phosphorus (P) [R-3m, #166], at 4 GPa
functional: HSE06+D3
theoretical E_g^dir: 2.393 eV
lab value: P (black phosphorus (orthorhombic, layered), Cmce) at ambient pressure: band gap 0.28 eV (12 K, FTIR reflectivity)

AgZn2InSe4 [I-42m], -3% biaxial strain in the (001) plane
functional: HSE06
theoretical E_g^dir: 1.418 eV
elastic strain energy: 8.955 meV atom⁻¹
⟨σ_∥⟩ (tension positive): -1.917 GPa

ordered Mg₀.₄Cd₀.₆S₀.₂Te₀.₈ [R3m, #160]
functional: r²SCAN
theoretical E_g^dir: 1.448 eV

cadmium tin phosphide chalcopyrite
functional: r²SCAN
theoretical E_g^dir: 0.787 eV
lab value: band gap 1.2 eV

Ca₂CdO₃ [P-3m1, #164]
functional: PBEsol
theoretical E_g^dir: 2.704 eV

SnWMoS₆ [Cm, #8], -1% uniaxial strain parallel to [010]
functional: HSE06+D3(BJ)
theoretical E_g^dir: 0.969 eV

Li₃MoO₃F₃ [R3, #146]
functional: r²SCAN+D3(BJ)-ATM
theoretical E_g^dir: 4.610 eV

cesium iodate (CsIO₃) [R3m, #160]
functional: GW (G₀W₀@PBE)
theoretical E_g^dir: 5.034 eV
lab value: band gap 4.2 eV (powder)

Ga₄AlAs₃N₂ [C2, #5]
functional: HSE06
theoretical E_g^dir: 1.425 eV

ordered Hf₀.₅Zr₀.₅S₂ [P-3m1, #164]
functional: rev-vdW-DF2
theoretical E_g^dir: 1.477 eV

Cs₂NaIrO₆ [Fm-3m, #225]
functional: rSCAN
theoretical E_g^dir: 0.732 eV

P₂Te₂S [R-3m, #166]
functional: vdW-DF-cx
remark: doubtful
theoretical E_g^dir: 0.681 eV

Cs₂K₂OIBr [I4mm, #107]
functional: AM05
theoretical E_g^dir: 1.554 eV

CaAgRhH₆ [F-43m, #216]
functional: r²SCAN
theoretical E_g^dir: 3.496 eV

Ag2ZrCl6 [R-3]
functional: DSH
theoretical E_g^dir: 5.574 eV

Sc₃AsS₂Se₄ [Cm, #8]
functional: HSE06+D3(BJ)
theoretical E_g^dir: 1.557 eV

ordered Ga₀.₄Al₀.₆P₀.₄Sb₀.₆ [R3m, #160], at 6 GPa
functional: DD-RSH-CAM
theoretical E_g^dir: 1.109 eV

ordered BeS₀.₂Te₀.₈ [R3m, #160]
functional: SCAN
theoretical E_g^dir: 2.294 eV

LuTaN₂O [Ima2, #46], lattice parameters set to LaTaN₂O values
functional: PBEsol
theoretical E_g^dir: 1.838 eV

ordered Mg₀.₂₅Cd₀.₂₅Zn₀.₅S [R3m, #160], -2.4% uniaxial strain parallel to [11-20]
functional: r²SCAN
theoretical E_g^dir: 2.097 eV

TlGeSbCl₆ [P312, #149], lattice parameters set to TlGeSbBr₆ values
functional: DD-r²SCANH
theoretical E_g^dir: 4.561 eV

zinc orthotitanate (Zn₂TiO₄) [Imma, #74], lattice parameters set to Zn₂HfO₄ values
functional: PBEsol+U
theoretical E_g^dir: 2.509 eV
lab value: unstrained Zn2TiO4 (cubic inverse spinel, Fd-3m): optical gap 3.44 eV (direct Tauc plot, phase assigned within multiphase powder, diffuse reflectance Tauc plot)

CdHg₅S₂Se₄ [P1, #1], -0.5% isotropic strain within the (001) plane
functional: CAM-B3LYP
theoretical E_g^dir: 2.469 eV

ordered Hf₀.₅Ti₀.₅O₃ [Pm, #6]
functional: HSE06+D3(BJ)
theoretical E_g^dir: 4.055 eV